Computed values

| crystal | space group | system | theory | remark | result | experimental value |
|---|---|---|---|---|---|---|
| trigonal selenium | - | uniaxially strained by -0.75% along [1-100] | HSE06+D3 | - | lattice parameter along the a axis 4.551 Å; unit-cell edge length c 4.904 Å; mass density 4.449 g/cm³; average nearest-neighbor distance ⟨dNN⟩ 2.349 Å; shortest Se nearest-neighbour distance 2.349 Å; longest center-to-vertex distance in the Se coordination polyhedron 2.350 Å | unstrained Se (P3121): a = 4.36, c = 4.95 Å (298 K, crystalline), density 4.819 g/cm³ |
| Mg2Pd3As | C2/m | - | r2SCAN | - | lattice parameter along the a axis 7.719 Å; cell parameter along the b axis 4.458 Å; unit-cell edge length c 5.430 Å; mass density 7.870 g/cm³; average nearest-neighbor distance ⟨dNN⟩ 2.706 Å; average distance between As and its 8 nearest neighbours 2.719 Å | - |
| Cu5Ge | R32 | +2.4% (0001) biaxial strain | r2SCAN | - | lattice parameter along the a axis 4.562 Å; unit-cell edge length c 12.34 Å; mass density 8.742 g/cm³; average nearest-neighbor distance ⟨dNN⟩ 2.551 Å; shortest Ge nearest-neighbour distance 2.558 Å; longest center-to-vertex distance in the Ge coordination polyhedron 2.634 Å | - |
| Ba2SrRuO6 | R-3 | - | PBEsol | not the ground state | lattice parameter along the a axis 6.060 Å; unit-cell edge length c 14.33 Å; mass density 6.114 g/cm³; average nearest-neighbor distance ⟨dNN⟩ 2.115 Å | - |
| Ca2Ti2SnSiO10 | C2 | +1.5% biaxial strain in the (010) plane | HSE06 | - | lattice parameter along the a axis 6.888 Å; cell parameter along the b axis 8.805 Å; unit-cell edge length c 7.353 Å; mass density 3.956 g/cm³; average nearest-neighbor distance ⟨dNN⟩ 1.873 Å; shortest Sn nearest-neighbour distance 1.916 Å | - |
| SnZn4Se5 | Imm2 | - | HSE06 | - | lattice parameter along the a axis 4.059 Å; cell parameter along the b axis 21.79 Å; unit-cell edge length c 5.781 Å; mass density 5.034 g/cm³; average nearest-neighbor distance ⟨dNN⟩ 2.506 Å | - |
| YTiNO2 | I212121 | - | r2SCAN | - | lattice parameter along the a axis 5.460 Å; cell parameter along the b axis 5.488 Å; unit-cell edge length c 7.661 Å; mass density 5.289 g/cm³; average nearest-neighbor distance ⟨dNN⟩ 2.031 Å; average distance between Y and its 5 nearest neighbours 2.334 Å | - |
| rock-salt aluminum nitride | - | - | r2SCAN | - | lattice parameter along the a axis 4.034 Å; mass density 4.148 g/cm³; average nearest-neighbor distance ⟨dNN⟩ 2.017 Å; shortest N nearest-neighbour distance 2.017 Å; longest center-to-vertex distance in the N coordination polyhedron 2.017 Å | a = 4.045 Å (powder); AlN (wurtzite, P63mc): density 3.3 g/cm³ (298 K) |
| bismuth oxyselenide | I4/mmm | at a pressure of 5 GPa | r2SCAN | - | lattice parameter along the a axis 3.844 Å; unit-cell edge length c 11.99 Å; mass density 9.917 g/cm³; average nearest-neighbor distance ⟨dNN⟩ 2.484 Å; shortest Se nearest-neighbour distance 3.225 Å; longest center-to-vertex distance in the Se coordination polyhedron 3.844 Å | Bi2O2Se (tetragonal layered, I4/mmm) at ambient pressure: a = 3.88, c = 12.16 Å |
| Ta4Mn | I4/m | - | r2SCAN | - | lattice parameter along the a axis 7.274 Å; unit-cell edge length c 3.130 Å; mass density 15.62 g/cm³; average nearest-neighbor distance ⟨dNN⟩ 2.681 Å | - |
| ScInS2 | R3m | -2.4% biaxial strain in the (0001) plane | HSE06 | - | lattice parameter along the a axis 3.643 Å; unit-cell edge length c 22.86 Å; mass density 4.244 g/cm³; average nearest-neighbor distance ⟨dNN⟩ 2.703 Å; shortest S nearest-neighbour distance 2.565 Å; longest center-to-vertex distance in the S coordination polyhedron 2.569 Å | - |
| ordered Sc4ZrZn0.5Hg0.5 | I4/mmm | - | r2SCAN | - | lattice parameter along the a axis 4.591 Å; unit-cell edge length c 26.26 Å; mass density 4.848 g/cm³; average nearest-neighbor distance ⟨dNN⟩ 3.079 Å; shortest Zn nearest-neighbour distance 2.960 Å; longest center-to-vertex distance in the Zn coordination polyhedron 3.246 Å | - |
| SrSn2S3 | C2/m | - | r2SCAN | - | lattice parameter along the a axis 7.229 Å; cell parameter along the b axis 12.55 Å; unit-cell edge length c 4.182 Å; mass density 4.519 g/cm³; average nearest-neighbor distance ⟨dNN⟩ 2.937 Å; average distance between S and its 6 nearest neighbours 2.955 Å | - |
| NiCu2 | I4/mmm | uniaxially strained by -2.4% along [110] | r2SCAN | - | lattice parameter along the a axis 2.480 Å; unit-cell edge length c 10.73 Å; mass density 9.350 g/cm³; average nearest-neighbor distance ⟨dNN⟩ 2.468 Å; shortest Cu nearest-neighbour distance 2.468 Å; longest center-to-vertex distance in the Cu coordination polyhedron 2.559 Å | - |
| magnesium cyanamide | R-3m | at a pressure of 12 GPa | r2SCAN | - | lattice parameter along the a axis 3.114 Å; unit-cell edge length c 13.98 Å; mass density 2.728 g/cm³; average nearest-neighbor distance ⟨dNN⟩ 1.441 Å; shortest N nearest-neighbour distance 1.217 Å; longest center-to-vertex distance in the N coordination polyhedron 1.217 Å | MgCN2 (R-3m) at ambient pressure: a = 3.273, c = 14.128 Å (powder X-ray diffraction) |
| InGa2Al3As4Sb2 | Cm | uniaxially strained by +1.5% along [100] | r2SCAN | - | lattice parameter along the a axis 15.73 Å; cell parameter along the b axis 4.157 Å; unit-cell edge length c 9.906 Å; mass density 4.682 g/cm³; average nearest-neighbor distance ⟨dNN⟩ 2.518 Å; shortest Sb nearest-neighbour distance 2.592 Å | - |